DFT results

compound; symmetry; functional; volume per atom [Å³/atom]; observed
orthorhombic Se₂Si; -; r2SCAN+rVV10; 28; volume 28.25 Å³/atom (diffraction)
tetragonal LuMnN; P4/nmm; r2SCAN; 14; -
tetragonal Ba₃O₅Ti; P4/ncc; HSE06; 18; -
Rb15Ag8Tb8CuCl48; Fmm2; PBEsol; 29; -
Mn3Pt5; Cmmm; r2SCAN; 15; -
CsMg4B3N6; Immm; r2SCAN; 15; -
cubic La₄Sn₃; I4̄3d; r2SCAN; 34; -
ScW2Mo; P4/nmm; r2SCAN; 18; -
tetragonal F₄PbSr; P4/mmm; r2SCAN+rVV10; 16; -
orthorhombic BaO₄RbSb; P2₁2₁2₁; r2SCAN; 19; -
orthorhombic CdO₄Sc₂; Cmcm; r2SCAN; 12; -
triclinic B₇Cu₁₆HIn₈Se₃₁Sr; P1; r2SCANh; 21; -
hexagonal CuGe₃Zr₅; P6₃/mcm; r2SCAN; 19; -
tetragonal Al₁₄Mn₁₂Tl₃; P4/mmm; r2SCAN; 16; -
tetragonal As₂KRh₂; I4/mmm; r2SCAN; 21; -
monoclinic Ga₁₁Ge₂In₁₂P₂₃; Pm; r2SCANh; 23; -
tetragonal GaO₆Sr₂Ta; I4/m; r2SCAN; 12; volume 12.27 Å³/atom (298 K, diffraction)
Ba3Ca2Si2N6; C2/c; r2SCAN; 17; -
hexagonal CsN₃₆Si₁₈Ti₂W₇; P6̄m2; r2SCAN; 13; -
trigonal Cu₂ScSe₂Te₂Y; P3m1; HSE06; 25; -
tetragonal AlGa₂Ir₂; I4/mmm; r2SCAN; 14; -
zinc-blende AsGa; -; r2SCANh; 23; volume 22.59 Å³/atom (diffraction)
tetragonal Cs₄O₅Te; I4; r2SCAN+rVV10; 23; -
rhombohedral Si₂SrTe₆Y; R3; r2SCAN+rVV10; 34; -